According to WC, Cu$_{2}$FeSnS$_{4}$ [Fmm2] has a formation energy from the elements of -0.35 eV per atom. Measurements on Cu2FeSnS4 (I-42m) find a formation enthalpy of -417.3 kJ/mol (298.15 K, calorimetry of reaction from binary sulfides).
According to rigid-ion Morse (force field), BaFe$_{2}$ZrO$_{6}$ [P4/mmm] has an elastic constant C$_{11}$ of 221.3 GPa, an elastic constant C$_{12}$ of 191.4 GPa, an elastic constant C$_{13}$ of 97.96 GPa, an elastic constant C$_{33}$ of 312.1 GPa and an elastic constant C$_{44}$ of -161.3 GPa.
At the rSCAN level, hexagonal NbB$_{2}$ shows a volume per atom of 9.2 Å^3/atom.
According to PET-MAD-S 1.6+D3(BJ) (machine-learned potential), LiGaAsCl [I2$_{1}$2$_{1}$2$_{1}$] ((010) plane strained biaxially by -2%) has a lowest Γ-point phonon frequency excluding acoustic modes (imaginary reported as negative) of 86.86 cm⁻¹.
At the HSE06 level, 1T-SnSe2 [P-3m1] shows a calculated VBM–CBM gap of 0.95 eV. Measurements on it find a band gap of 1.0 eV (1T layered hexagonal (trigonal), optical absorption).
According to rev-vdW-DF2, PbSiSe$_{3}$ [R3m] ((0001) plane strained biaxially by +0.8%) has a volume per atom of 25.1 Å^3/atom.
According to PBE+D3(BJ), wurtzite CdSe [P6$_{3}$mc] (+1.6% biaxial (11$\bar{2}$0) strain at constant perpendicular cell length) has an E$_{strain}$ of 5.004 meV/atom and a half-trace of the in-plane stress tensor (compression negative) of 1.674 GPa.
At the r2SCAN level, AgCuSn$_{2}$ [P3m1] (remark: doubtful: it includes the strain energy of another functional's geometry) shows a formation energy from the elements of 0.06 eV per atom.
At the r²SCAN+D3(BJ) level, NbW$_{2}$MoS$_{8}$ [Pmm2] shows a formation energy from the elements of -1.06 eV per atom.
At the r2SCAN level, IrAgCu$_{2}$ [P2/m] (keeping the NiAgCu$_{2}$ lattice) shows an electronic density of states near the Fermi level (within about 0.2 eV) of 0.614 states/eV per atom and an average Fermi velocity of 4.758 10⁵ m/s.
At the SevenNet-l3i5 (machine-learned potential) level, Mg$_{3}$Pb$_{3}$S$_{4}$Se$_{2}$ [Cm] shows a lowest Γ-point phonon frequency excluding acoustic modes (imaginary reported as negative) of 31.07 cm⁻¹.
According to PBEsol, KLaTi$_{2}$O$_{6}$ [Amm2] has a lattice parameter along the a axis of 7.803 angstrom, a b-axis length of 5.497 angstrom, a unit-cell edge length c of 5.498 angstrom, a density of 5.206 g/cc and an average nearest-neighbor distance ⟨d$_{NN}$⟩ of 2.081 angstrom.